Simulation summary

Within GW (G0W0 from PBE), RbO₃F (space group R3m, #160) is found to have a computed band gap of 5.43 eV. Within HSE06, PbZnS2 (space group P-4m2) is found to have a computed band gap of 1.30 eV. Within AM05, LuBr₂ (space group Fm3̄m, #225) is found to have a computed band gap of 0.00 eV. Within mBJ, wurtzite ZnO (space group P6₃mc, #186) is found to have a computed band gap of 2.63 eV. Experimentally, ZnO (P63mc) has a band gap of 3.44 eV. Within GW (G0W0 from PBE), GeSi₃ (space group P3m1, #156) (under biaxial strain of -1% in the (0001) plane) is found to have a computed band gap of 0.86 eV. zincblende BP (space group F4̄3m, #216) (under biaxial strain of +0.75% in the (110) plane) was studied in r²SCAN, where its computed band gap equals 1.39 eV. Experimentally, unstrained BP (F-43m) has a band gap of 2.2 eV (powder, optical spectroscopy). Pd₂CaP₂ (space group I4/mmm, #139) was studied in PBE, where its computed band gap equals 0.00 eV. As measured, it has a band gap of 0 eV (ThCr2Si2 type, a metal, no gap). Within optB86b-vdW, B₂NAs (space group P4̄m2, #115) is found to have a computed band gap of 0.00 eV. Within PBE, SnPb3Te4 (space group Pm-3m) is found to have a computed band gap of 0.19 eV. Cu2O (space group Pn-3m) (+1% biaxial strain in the (001) plane, other dimensions held) was studied in HSEsol, where its computed band gap equals 2.01 eV. Experiment gives unstrained Cu2O (Pn-3m) a band gap of 2.1 eV (298 K). Within HSE06@PBE, alpha-B₆O (under biaxial strain of -3% in the (0001) plane) is found to have a computed band gap of 2.96 eV. Within HSE06@PBE, AlGa₂P₂As (space group I4̄m2, #119) is found to have a computed band gap of 2.11 eV. SnAgPd₂ (space group P6̄m2, #187) (lattice fixed to that of Au₂AgSn) was studied in PBE, where its computed band gap equals 0.00 eV. CaAl2Si2-type Mg₂BaAs₂ was studied in r2SCAN+rVV10, where its computed band gap equals 1.40 eV. Within PBEsol, Zr₃HfN₄ (space group Pm3̄m, #221) is found to have a computed band gap of 0.00 eV. Within PBE0@PBE, fluorite CaF₂ (ε_biax = +4.5% in the (001) plane, all other strains zero) is found to have a computed band gap of 9.59 eV. As measured, unstrained CaF2 (Fm-3m) has a band gap of 12.0 eV. D022 VAl3 (space group I4/mmm) (+3% biaxial strain in the (001) plane) was studied in RPBE, where its computed band gap equals 0.00 eV. Within LDA, hexagonal La2O3 (space group P-3m1) (at 5 GPa) is found to have a computed band gap of 3.70 eV. Experimentally, La2O3 (P-3m1) at ambient pressure has a band gap of 5.4 eV (single crystal, optical absorption edge). Within r²SCAN, ZrLi₂N₂ (space group P3̄m1, #164) (ε_biax = +1.6% in the (0001) plane, all other strains zero) is found to have a computed band gap of 2.19 eV. Within WC, TaKSe₃ (space group Pm3̄m, #221) is found to have a computed band gap of 0.00 eV. Within mBJ, GaBP2 (space group P-4m2) (+3% biaxial strain in the (001) plane, other dimensions held) is found to have a computed band gap of 1.51 eV. InNaSe₂ (space group R3̄m, #166) (under biaxial strain of +2.4% in the (0001) plane) was studied in r²SCAN, where its computed band gap equals 1.58 eV. rocksalt AgCl (space group Fm3̄m, #225) (rock-salt (B1) input geometry) was studied in GLLB-SC, where its computed band gap equals 2.36 eV. Experimentally, it has a band gap of 3.33 eV. SrAs₂O₆ (space group P3̄1m, #162) (lattice fixed to that of SrSb₂O₆) was studied in PBE0@PBE, where its computed band gap equals 3.86 eV.